First-principles data

DFT (PBEsol) gives TiHfSiGe (Pmmm) a density of states N(E) averaged over approximately E_F ± 0.2 eV of 0.534 states/eV per atom.
GFN1-xTB (tight binding) gives C1 Ge3 Si3 Sn1 (#8) (+1.5% (100) biaxial strain) a mean atomic volume of 20.9 Å3/atom.
DFT-LDA gives potassium tin sulfide (K4SnS4) (#215) an enthalpy of formation of -1.17 eV per atom.
HSE06 hybrid DFT predicts that a sheet of GeSb2S4 (-1.2% uniaxial strain in its plane, at right angles to a shortest lattice vector) (remark: doubtful: the step to a band edge, which was taken from another method's bands, may not hold here) has an ionization potential (IP) of 5.17 eV.
PBEsol+D3(BJ) predicts that beta-P4S5 ([100]–[010] shear strain: +1.8%) (remark: doubtful) has an average electron effective mass of 0.78 m_e.
PET-OMat-S+D3(BJ) (machine-learned potential) predicts that MgSb2O6 (P42/mnm) (+3% biaxial strain in the (001) plane, other dimensions held) has an E_strain of 22.13 meV atom⁻¹ and an average in-plane stress (tensile positive) of 9.485 GPa.
DFT (PBEsol) predicts that Lu2GaAlS5O (Cm) (remark: doubtful) has a hole conductivity effective mass (directional harmonic mean) of 0.553 m_e.
DFT (PBEsol) gives MgSnN2 (R3m) a D_calc of 5.047 g cm⁻³, an average nearest-neighbor distance of 2.047 Å, an a of 3.405 Å, a unit-cell parameter c of 16.81 Å and a mean radius of the first coordination shell around the tin site of 1.992 Å.
rigid-ion Morse (force field) predicts that ZnSnO3 (C2/m) (-1.5% uniaxial strain along [001]) has a mean atomic volume of 12.1 Å3/atom.
PET-OMat-S (machine-learned potential) gives Pt5InP (P4/mmm) a mean atomic volume of 16.1 Å3/atom.
DFT (PBEsol) gives the Ru-Cu-Ni compound Ru2CuNi (#47) (+1.5% (001) biaxial strain) a mean atomic volume of 12.4 Å3/atom.
PET-MAD-S 1.6 (machine-learned potential) gives C1 N2 Ta2 Ti1 (#38) an enthalpy of formation of -1.12 eV per atom.
r2SCAN meta-GGA gives NaGdO2 (I41/amd) a highest spin magnetic moment among all atomic sites of 6.868 μB.
In the lab, InP (F-43m) shows a density of 4.787 g/cm³ (300 K). In the lab, InP (P63mc) shows a = 4.142, c = 6.801 Å (nanostructure, X-ray diffraction). DFT (PBE) predicts that wurtzite InP has a D_calc of 4.577 g cm⁻³, an average nearest-neighbor distance of 2.578 Å, an a of 4.206 Å, a unit-cell parameter c of 6.903 Å and a mean bond length between the In site and its 4 nearest neighbours of 2.580 Å.
DFT (PBE) predicts that aluminum titanium vanadium oxide (AlTi2VO8) (#82) (in the AlHf2VO8 lattice) has a computed band gap of 1.34 eV.
TPSS predicts that Al5 As1 In1 Sb5 (#8) (remark: doubtful: it includes the strain energy of another functional's geometry) has an enthalpy of formation of -0.16 eV per atom.
WC predicts that the Mn-Fe-Ni compound MnFe2Ni9 (#123) has a density of states N(E) averaged over approximately E_F ± 0.4 eV of 0.788 states/eV per atom, a spin polarization near the Fermi level of -35.22 % and a highest spin magnetic moment among all atomic sites of 3.284 μB.
DFT (PBE) gives zirconium tungsten germanide (ZrWGe) (#156) a mean atomic volume of 18.9 Å3/atom.
DFT (PBE) predicts that sodium scandium palladium oxide (NaScPd6O8) (#200) (remark: doubtful) has a minimum optical phonon frequency ω_min at the Γ point (imaginary modes negative) of 72.97 1/cm.
r2SCAN meta-GGA predicts that As1 Ba1 P1 Sn2 (#99) has a mean atomic volume of 34.3 Å3/atom.
DFT (PBEsol) predicts that cadmium zinc selenide (Cd3ZnSe4) (#156) (-2.25% (0001) biaxial strain, out-of-plane dimension fixed) has a computed minimum direct band gap of 0.581 eV.
PET-MAD-S 1.6 (machine-learned potential) predicts that Cl2 I1 Na3 (#164) (+2.4% (0001) biaxial strain) (remark: without LO-TO splitting) has a highest phonon wavenumber at q = 0 (without LO–TO splitting) of 206 1/cm.
DFT (PBEsol) gives manganese zinc telluride (MnZnTe2) (#115) (remark: not the ground state) a D_calc of 5.393 g cm⁻³, an average nearest-neighbor distance of 2.647 Å, an a of 4.330 Å, a unit-cell parameter c of 6.167 Å and a minimum Zn–neighbor distance d_min of 2.636 Å.
CHGNet 0.3.0 (machine-learned potential) gives the Pt-Mn-Ga compound Pt2MnGa (#225) (in the Co2MnGa lattice) an elastic stiffness c11 of 476.4 GPa, an elastic stiffness c12 of 605.0 GPa and an elastic stiffness c44 of 206.0 GPa.
GLLB-SC predicts that Mg1 S1 Se1 Zn1 (#156) (+1.2% (0001) biaxial strain) has a computed minimum direct band gap of 3.371 eV.
DFT (PBEsol) predicts that Co2Pt3PdSi3 (Amm2) (+2.25% uniaxial strain along [100]) has a density of states N(E) averaged over approximately E_F ± 0.2 eV of 0.701 states/eV per atom, a spin polarization near the Fermi level of -69.32 % and a highest spin magnetic moment among all atomic sites of 1.047 μB.
SevenNet-0 (machine-learned potential) gives zirconium chromium nitride (Zr3CrN4) (#221) (remark: without LO-TO splitting) a highest phonon wavenumber at q = 0 (without LO–TO splitting) of 410 1/cm.
r2SCAN meta-GGA predicts that sphalerite ZnTe (+1.5% uniaxial strain parallel to [110]) has an E_strain of 1.346 meV atom⁻¹ and a uniaxial normal stress (compression negative) of 1.009 GPa.
In experiments on BAs (F-43m), the smallest direct gap is 4.12 eV (298 K, ellipsometry). B3LYP predicts that cubic BAs (#216) has a computed minimum direct band gap of 4.710 eV.
MACE-MPA-0 (machine-learned potential) predicts that gamma′-Fe4C (#221) has a bulk modulus B of 231 GPa.
In experiments on CdO (Fm-3m), the volume is 12.95 Å³/atom (diffraction). DFT (PBE) gives cadmium oxide (CdO) (#225) a mean atomic volume of 13.7 Å3/atom.
MACE-MPA-0+D3(BJ) (machine-learned potential) predicts that Al8 As1 P7 (#8) has a bulk modulus B of 102 GPa.